Formula  Symmetry  System  Theory  Computed smallest direct gap [eV]  lab value
Zn2TeSe  P3m1  -  PBE  0.455  ZnSe0.5Te0.5 (alloy, F-43m): band gap = 2.12 eV
monoclinic GeN₄Si₂  #9  (001) biaxial strain, ε = -2%  PBEsol  3.499  -
cubic AlLaO₃  #221  +1.5% strain applied along the [111] axis  LDA  3.496  unstrained AlLaO3 (perovskite, R-3c): band gap = 5.6 eV
GaAl2N3  Cm  -  HSE06@PBE  4.500  GaAl2N3 (alloy, P63mc): band gap = 4.87 eV (film, optical transmittance and reflectance)
tetragonal ordered PbSe₀.₂₅Te₀.₇₅  #123  -  LDA  0.219  -
monoclinic ordered W₀.₅Mo₀.₅Te₁.₂₅S₀.₂₅Se₀.₅  #8  (100) biaxial strain, ε = +2.4%  r²SCAN+rVV10  0.794  -
rhombohedral AsB₂Sb  #160  -2% strain applied along the [0001] axis  PBEsol  1.372  -
cristobalite-like BO₄P  -  -  GW (G₀W₀@PBE)  10.56  -
anatase TiO2  I41/amd  +1.2% biaxial strain in the (001) plane  PBE  2.334  unstrained TiO2 (anatase, I41/amd): smallest direct gap = 3.5 eV
rhombohedral InO₄ScZn  #160  +1.5% strain applied along the [1-100] axis  HSE06  3.453  -
trigonal ordered Hf₀.₅Zr₀.₅S₂  #164  (0001) biaxial strain, ε = +1.6%  r²SCAN+rVV10  1.609  -
Hf2PtS5Se  -  sheet, +2% uniaxial strain in its plane, at right angles to a shortest lattice vector, other dimensions held  HSE06@PBE  2.107  -
Hf3N2O3  Cmcm  -  rSCAN  3.888  -
hexagonal ordered YIn₀.₅Ga₀.₅O₃  #187  +2% strain applied along the [11-20] axis  r2SCAN  3.188  -
rock-salt NaF  Fm-3m  -  GW (G₀W₀@PBE)  10.91  band gap = 11.5 eV (approximate)
trigonal ordered Ga₀.₅Al₀.₅N  #156  -  GW (G₀W₀@PBEsol)  3.964  -